DFT-PBEsol run on Na3LiCl4 [Pm-3m] finished: E_f = -1.82 eV per atom
DFT-PBEsol run on beta-cristobalite silicon dioxide [I-42d], -1% equibiaxial strain in (001) (remark: doubtful) finished: direction-averaged lattice contribution to the thermal conductivity at 300 K = 12.02 W/(m·K), lattice contribution to the thermal conductivity normal to the c axis at 300 K = 12.43 W/(m·K), phonon thermal conductivity along the c-axis at 300 K = 11.20 W/(m·K), average lattice thermal conductivity of the isotopically pure crystal at 300 K = 12.04 W/(m·K); vs expt.: unstrained SiO2 (amorphous, vitreous silica): thermal conductivity 1.38 W/(m K) (298 K); unstrained SiO2 (hexagonal): thermal conductivity 6.8 W/(m K) (in the basal plane, 298 K), thermal conductivity 13 W/(m K) (along c, 298 K)
r2SCAN+rVV10 run on LiBGeO4 [I-4], -0.8% equibiaxial strain in (001) finished: calculated Eg^dir = 5.687 eV
PET-OMAD-S (machine-learned potential) run on TiLuH4 [P4/mmm] finished: bulk modulus B0 = 104 GPa
revTPSS run on wurtzite MgSe [P63mc] finished: volume = 26.6 Å³ per atom
GW (G0W0@LDA) run on antifluorite sodium telluride finished: calculated band gap = 3.34 eV
PW91 run on ZnSe [Fm-3m] (remark: doubtful) finished: density of electronic states g(E) within roughly 0.2 eV on either side of the Fermi level = 0.284 states/eV per atom
DFT (LDA) run on IrCu2Nb [P4/mmm], lattice parameters set to NbRu2Ir values finished: density of electronic states g(E) within roughly 0.2 eV on either side of the Fermi level = 0.961 states/eV per atom, mean carrier speed at the Fermi energy = 3.284 10⁵ m/s
DFT-PBEsol run on SrHgO2 [R-3m] (remark: without LO-TO splitting) finished: highest optical phonon frequency at Γ = 650 cm⁻¹
DFT (LDA) run on Ti2CuRh [P4/mmm] finished: density of electronic states g(E) within roughly 0.2 eV on either side of the Fermi level = 1.179 states/eV per atom, mean carrier speed at the Fermi energy = 2.031 10⁵ m/s
PW91+SOC run on SrRh2 [Fd-3m] finished: density of electronic states g(E) within roughly 0.2 eV on either side of the Fermi level = 1.102 states/eV per atom
DFT-PBEsol run on germanium monosulfide (GeS) [P-6m2] finished: volume = 18.9 Å³ per atom; vs expt.: GeS (Pnma): volume 20.48 Å³/atom (diffraction)